DFT results

rhombohedral As2 Li1 Sn2 (R-3m, rhombohedral) was studied in PET-MAD-S 1.6 (machine-learned potential) (remark: without LO-TO splitting), where its highest-frequency Γ mode without LO–TO splitting equals 231 cm-1.
YGe2TaO8 (I-4m2) (on the lattice of YSi2TaO8) was studied in GGA-PBE, where its avg. NN distance rNN equals 1.792 Å and its avg. NN distance at the Ge site (4 neighbors) equals 1.727 Å.
Within GGA-PBE, monoclinic Al2 As1 Ga2 P3 (Pm, monoclinic) (+1.6% [100] uniaxial strain) is found to have a calculated lowest direct band-gap energy E_dir of 1.395 eV.
orthorhombic Mo1 O12 W3 (Pmm2, orthorhombic) ((001) in-plane biaxial strain of +0.8%) was studied in r2SCAN meta-GGA, where its calculated Eg equals 0.7 eV.
Within LDA+U, tetragonal O6 Pb2 Ti1 Zr1 (I4/m, tetragonal) is found to have an electron effective mass m* of 0.28 m_e.
monoclinic Al1 Cu2 Pt1 (P2/m, monoclinic) was studied in GGA-PBEsol, where its cell volume per atom equals 13 Å3/atom.
Within GGA-PBE, Mn6IrNiN2 (P4/mmm) (remark: without LO-TO splitting) is found to have a highest-frequency Γ mode without LO–TO splitting of 724 cm-1.
trigonal S1 Te1 Zn2 (P3m1, trigonal) (under +1.12% shear between [1-100] and [11-20]) was studied in HSE06 hybrid DFT, where its calculated lowest direct band-gap energy E_dir equals 1.277 eV.
Within MACE-MPA-0 (machine-learned potential), rhombohedral Cr3 Si4 Ti1 (R3, rhombohedral) is found to have a formation energy from the elements of -0.4 eV/atom.
rhombohedral GeSe was studied in DFT-LDA, where its cell volume per atom equals 21 Å3/atom. In the lab, GeSe (Pnma) shows a volume of 22.91 Å³/atom (diffraction).
Within GGA-PBEsol, LiTiIr2 (Fm-3m) is found to have a calculated Eg of 0.0 eV.
Within GFN1-xTB (tight binding), orthorhombic N5 Ti4 Zr1 (Immm, orthorhombic) ((001) in-plane biaxial strain of +2%) is found to have a cell volume per atom of 10 Å3/atom.
Within WC, cubic Cs2 F6 Pd1 (Fm-3m, cubic) (under uniaxial strain of +2% in the [111] direction, other dimensions fixed) (remark: doubtful) is found to have a harmonic mean of the directional hole effective masses of 4.399 m_e.
Within GGA-PBEsol, tetragonal Ni1 Si2 Ti1 (P4/mmm, tetragonal) ((001) in-plane biaxial strain of +1%) is found to have a calculated Eg of 0.0 eV.
cubic Mn (Im-3m, cubic) was studied in GGA-PBE, where its cell volume per atom equals 11 Å3/atom. In the lab, Mn (I-43m) shows a volume of 12.21 Å³/atom (298 K, diffraction).
orthorhombic C6 Ta5 Ti1 (Cmmm, orthorhombic) (under uniaxial strain of +1.5% in the [100] direction, other dimensions fixed) was studied in GGA-PBEsol (remark: doubtful: the k-mesh, or the interpolation on it, may be too coarse), where its shortest Ta nearest-neighbour distance equals 2.181 Å and its longest Ta–neighbour distance in the first coordination sphere equals 2.246 Å.
tetragonal perovskite BaTiO3 ((110) in-plane biaxial strain of -1.2%) was studied in r2SCAN meta-GGA (remark: doubtful), where its harmonic mean of the directional hole effective masses equals 1.217 m_e.
monoclinic C3 Si2 Sn3 (Pm, monoclinic) was studied in PBE+D3, where its density of states within about 0.2 eV of the Fermi energy equals 0.060 states/eV per atom.
Within optB86b-vdW, trigonal C1 Hf5 N5 Nb1 (P3m1, trigonal) (remark: doubtful: it includes the strain energy of another functional's geometry) is found to have a formation energy from the elements of -1.7 eV/atom.
tetragonal Ba1 Ca1 Hf2 O6 (P4/mmm, tetragonal) was studied in DFT-LDA, where its ρ equals 7.697 g/cm^3, its avg. NN distance rNN equals 2.196 Å, its a-axis lattice constant equals 4.082 Å, its cell length c equals 8.160 Å and its avg. NN distance at the Hf site (6 neighbors) equals 2.041 Å.
Within rVV10, NiBN2 (P-6m2) (remark: doubtful) is found to have a cell length c of 6.613 Å.
CuPt-ordered Ga2PAs (R3m, rhombohedral) was studied in DFT-LDA (remark: without LO-TO splitting), where its highest-frequency Γ mode without LO–TO splitting equals 361 cm-1.
Pb3S2Se (Immm) (+1.5% uniaxial strain along [100], other dimensions held) was studied in PET-MAD-S 1.6 (machine-learned potential), where its ΔE vs. the undeformed cell equals 1.640 meV per atom and its uniaxial stress (tension positive) equals 1.246 GPa.
Within PBE0, Sc2AlGaO6 (R-3) (at 15 GPa) is found to have a calculated Eg of 7.1 eV.
tetragonal Co8 Mo1 Nb2 Ta1 (P-4m2, tetragonal) was studied in GGA-PBE (remark: doubtful), where its net magnetization equals 0.4 μ_B/atom.
t-ZrO2 was studied in PET-OMat-S (machine-learned potential), where its cell volume per atom equals 12 Å3/atom. In the lab, ZrO2 (P42/nmc) shows a volume of 11.16 Å³/atom (diffraction).
orthorhombic Bi1 Br1 S1 (Pmmn, orthorhombic) was studied in rev-vdW-DF2, where its calculated Eg equals 1.4 eV. Experimentally, Bi1 Br1 S1 (Pnma) has a band gap of 1.95 eV (experimental value quoted from Springer Materials).
hexagonal N1 Sc1 (P63mc, hexagonal) (using the GaN cell parameters) was studied in GGA-PBE (remark: doubtful; without LO-TO splitting), where its highest-frequency Γ mode without LO–TO splitting equals 702 cm-1. When N1 Sc1 (Fm-3m) is measured, the highest zone-centre phonon is 340.7 cm⁻¹ (film, spectroscopic ellipsometry).
Within r2SCAN meta-GGA, tetragonal As2 Ga1 In6 P5 (I4mm, tetragonal) is found to have an a-axis lattice constant of 3.865 Å, a cell length c of 39.70 Å, a ρ of 5.956 g/cm^3, an avg. NN distance rNN of 2.640 Å, a shortest P nearest-neighbour distance of 2.432 Å and a longest P–neighbour distance in the first coordination sphere of 3.601 Å.
hexagonal Hf1 N2 Nb1 (P-6m2, hexagonal) was studied in SevenNet-l3i5 (machine-learned potential) (remark: without LO-TO splitting), where its highest-frequency Γ mode without LO–TO splitting equals 716 cm-1.
hexagonal Fe3 Sn1 (P63/mmc, hexagonal) (spin-paired calculation) was studied in r2SCAN meta-GGA, where its density of states within about 0.2 eV of the Fermi energy equals 2.881 states/eV per atom.
Within r2SCAN meta-GGA, Lu2CoTiO6 (Fm-3m) (remark: doubtful: it includes the strain energy of another functional's geometry) is found to have a formation energy from the elements of -2.7 eV/atom.